{"formula": "tetragonal Hf4ZrN5", "sg": "I4/mmm", "xc": "DFT-LDA", "volume per atom [Å^3/atom]": 11.2}
{"formula": "rhombohedral NiSnAs2", "sg": "R3m", "xc": "GGA-PBE", "volume per atom [Å^3/atom]": 23.5}
{"formula": "thortveitite-type indium digermanate", "xc": "PET-OMat-S (machine-learned potential)", "volume per atom [Å^3/atom]": 13.5, "lab value": "volume 12.54 Å³/atom (diffraction)"}
{"formula": "trigonal Ta3Nb5N8", "sg": "P3m1", "case": "uniaxially strained by +0.5% along [0001]", "xc": "GGA-PBEsol", "volume per atom [Å^3/atom]": 10.7}
{"formula": "orthorhombic hydrogen iodide (HI)", "sg": "Cmc21", "xc": "rev-vdW-DF2", "remark": "doubtful", "volume per atom [Å^3/atom]": 28.4, "lab value": "HI (C2/c): volume 28.91 Å³/atom (diffraction)"}
{"formula": "trigonal TiSi2C2Sn", "sg": "P3m1", "case": "under 8 GPa pressure", "xc": "GGA-PBEsol", "volume per atom [Å^3/atom]": 13.4}
{"formula": "rhombohedral MgZnTe2", "sg": "R3m", "xc": "GGA-PBEsol", "volume per atom [Å^3/atom]": 30.5}
{"formula": "trigonal WMoAl10", "sg": "P312", "case": "+1% (10-10) biaxial strain", "xc": "GGA-PBE", "volume per atom [Å^3/atom]": 15.7}
{"formula": "PbSnZr2O6", "sg": "R3m", "xc": "SevenNet-0 (machine-learned potential)", "volume per atom [Å^3/atom]": 15.3}
{"formula": "rhombohedral Mg4CePtAg2", "sg": "R-3m", "xc": "PET-OMat-S (machine-learned potential)", "volume per atom [Å^3/atom]": 22.5}
{"formula": "Ba2Zr2N3F3", "sg": "P-4m2", "xc": "GGA-PBE", "volume per atom [Å^3/atom]": 16.2}
{"formula": "AlB2-type HfB2", "sg": "P6/mmm", "case": "+0.8% uniaxial strain along [0001]", "xc": "MACE-MPA-0 (machine-learned potential)", "volume per atom [Å^3/atom]": 10.0, "lab value": "unstrained HfB2 (P6/mmm): volume 9.90 Å³/atom (diffraction)"}
{"formula": "orthorhombic SbNbSe4", "sg": "Cmmm", "xc": "DFT-LDA", "volume per atom [Å^3/atom]": 25.6}
{"formula": "cubic barium yttrium tantalate (Ba2YTaO6)", "sg": "Fm-3m", "case": "uniaxially strained by +2% along [110]", "xc": "GGA-PBE", "volume per atom [Å^3/atom]": 15.6}
{"formula": "fluorite zirconium oxide", "case": "under 3 GPa pressure", "xc": "PBE+SOC", "volume per atom [Å^3/atom]": 11.0, "lab value": "ZrO2 (Fm-3m) at ambient pressure: volume 10.99 Å³/atom (diffraction)"}
{"formula": "KMgP", "sg": "P4/nmm", "case": "-3% biaxial strain in the (110) plane", "xc": "PET-OMat-S+D3(BJ) (machine-learned potential)", "volume per atom [Å^3/atom]": 22.8}
{"formula": "Al", "sg": "Fm-3m", "xc": "r2SCAN+D4", "volume per atom [Å^3/atom]": 15.7, "lab value": "volume 16.41 Å³/atom (diffraction)"}
{"formula": "monoclinic Hf2ZrTiO8", "sg": "C2/m", "case": "-1.5% (001) biaxial strain", "xc": "GGA-PBE", "volume per atom [Å^3/atom]": 12.1}
{"formula": "tetragonal Fe2Co3Ni3", "sg": "P-4m2", "case": "-2.4% (001) biaxial strain", "xc": "GGA-PBE", "volume per atom [Å^3/atom]": 10.9}
{"formula": "Li2CuN", "sg": "P3m1", "case": "+1.5% uniaxial strain along [11-20]", "xc": "GGA-PBEsol", "volume per atom [Å^3/atom]": 10.8}
{"formula": "rhombohedral Li4AgInPb2", "sg": "R-3m", "xc": "GGA-PBEsol", "volume per atom [Å^3/atom]": 18.7}
{"formula": "Ag2HCl", "sg": "R-3m", "xc": "GGA-PBEsol", "volume per atom [Å^3/atom]": 14.6}
{"formula": "rhombohedral NaAg4Sb2", "sg": "R-3m", "case": "uniaxially strained by +3% along [1-100]", "xc": "rev-vdW-DF2", "volume per atom [Å^3/atom]": 23.2}
{"formula": "Na3LiNb4O12", "sg": "C2", "case": "-0.75% biaxial strain in the (001) plane", "xc": "GGA-PBEsol", "volume per atom [Å^3/atom]": 13.3}